First-principles data

ordered Ca₂Pt₂Zn₀.₅Cd₀.₅ (Pmmm, No. 47), 1:1 superlattice; r²SCAN+SOC (remark: doubtful: it includes the strain energy of another functional's geometry); ΔE_f -0.88 eV atom⁻¹
ordered Cu₂GeSe₁.₅S₁.₅ (Pmm2, No. 25), 1:1 superlattice; LDA (remark: doubtful: it includes the strain energy of another functional's geometry); ΔE_f -0.32 eV atom⁻¹
ordered MgSn₀.₅Ge₀.₅O₃ (C2/m, No. 12), 1:1 superlattice; MACE-MPA-0+D3(BJ) (machine-learned potential); highest zone-center phonon frequency of the computed cell 689.1 cm^-1
BaHgO2 (R-3m); r²SCAN; atomic volume 23.9 Å^3/atom; vs measured: BaHgO2 (P6322): volume = 20.59 Å³/atom (diffraction)
AgAl (P2₁/m, No. 11); SCAN; DOS within ~0.4 eV of E_F 0.227 states/eV per atom
ordered Zr₀.₅Ti₀.₅MnCo (Imm2, No. 44), 1:1 superlattice; r²SCAN (remark: doubtful: it relaxed to a cell whose proportions differ from the given one's by over 8%); atomic volume 14.4 Å^3/atom
NbGa (I41/amd); GAM (remark: doubtful: it includes the strain energy of another functional's geometry); ΔE_f -0.42 eV atom⁻¹
ordered Mo₀.₅W₀.₅V₄ (P4/m, No. 83), 1:1 superlattice; WC (remark: doubtful: it includes the strain energy of another functional's geometry); ΔE_f -0.05 eV atom⁻¹